Calculated properties

PBEsol predicts that GeS (germanium monosulfide) [R3m, no. 160] has a calculated band gap of 0.44 eV. In the lab, GeS (B16, Pnma) shows a band gap of 1.77 eV.

HSE06 gives ordered Mg$_{0.5}$Zn$_{0.5}$O [Pmn2$_1$, no. 31] (+3% axial strain in the [001] direction) a calculated band gap of 3.35 eV. In experiments on Mg0.5Zn0.5O (alloy, P63mc), the band gap is 4.5 eV (film).

LDA gives PbCaTi$_2$O$_6$ [P4/mmm, no. 123] a calculated band gap of 1.49 eV.

GW (G0W0@PBE) gives ordered Hf$_{0.5}$Zr$_{0.5}$O$_2$ [P$\bar{4}$m2, no. 115] (+3.6% shear, axes [001] and [110]) a calculated band gap of 5.92 eV.

B3PW91 gives AlSb [F-43m] (on the lattice of GaSb) a calculated band gap of 2.21 eV. Measurements on unstrained AlSb (zincblende, F-43m) find a band gap of 1.62 eV.

rev-vdW-DF2 gives Ge$_2$SbAsSe$_5$ [P3m1, no. 156] a calculated band gap of 0.18 eV.

r2SCAN gives SiS2-type beryllium iodide a calculated band gap of 4.21 eV.

rSCAN gives B2 rubidium chloride (biaxial ε$_∥$ = -1.2%, (110) plane) a calculated band gap of 5.81 eV. Measurements on unstrained RbCl (Fm-3m) find a band gap of 8.29 eV.

HSE06 gives RbAu (rubidium auride) [Pm$\bar{3}$m, no. 221] a calculated band gap of 0.45 eV.

r2SCAN predicts that CdNiSe2 [R3m] (+0.8% biaxial strain in the (0001) plane) has a calculated band gap of 0.00 eV.

PBEsol gives ordered W$_{0.25}$Mo$_{0.75}$N [P$\bar{3}$m1, no. 164] (-1.5% axial strain in the [0001] direction) a calculated band gap of 0.00 eV.

LAK predicts that Cd$_3$Se$_2$Te [Immm, no. 71] has a calculated band gap of 0.00 eV.

PBE predicts that ZrTa2HfN4 [Cmmm] (at 3 GPa) has a calculated band gap of 0.00 eV.

r2SCAN predicts that W$_3$Al [Pm$\bar{3}$n, no. 223] has a calculated band gap of 0.00 eV.

r2SCAN gives ordered Cd$_{0.75}$Hg$_{0.25}$Se [Cm, no. 8] a calculated band gap of 0.62 eV.

HSE03 gives HfPtS$_4$ [P2/m, no. 10] (biaxial ε$_∥$ = +1.5%, (100) plane) a calculated band gap of 1.08 eV.

HSE06@PBE gives CsInCl$_2$ [Cmcm, no. 63] (+4.5% shear, axes [100] and [001]) a calculated band gap of 2.64 eV.

PBE0@PBE gives HgZn3S4 [P3m1] (+2% biaxial strain in the (10-10) plane, other dimensions held) a calculated band gap of 2.46 eV.

r2SCANh gives ScGaO$_3$ [R3c, no. 161] a calculated band gap of 5.54 eV.

PBE gives a sheet of GeSc$_2$Te$_4$ a calculated band gap of 0.90 eV.

PBE predicts that LaInO$_3$ (lanthanum indate) [Pm$\bar{3}$m, no. 221] has a calculated band gap of 2.00 eV.

PBE0@PBE predicts that NaAgH$_2$O$_2$ [P2$_1$2$_1$2, no. 18] (+3% axial strain in the [100] direction) has a calculated band gap of 3.25 eV.

SCAN gives ordered Ca$_{0.75}$Sr$_{0.25}$ [Pm$\bar{3}$m, no. 221] a calculated band gap of 0.00 eV.

HSE06@PBE gives CuAu-ordered InGaP2 [P-4m2] a calculated band gap of 1.48 eV. When Ga0.5In0.5P (alloy, F-43m) is measured, the band gap is 1.92 eV (298 K, totally disordered alloy, near 1:1 Ga:In).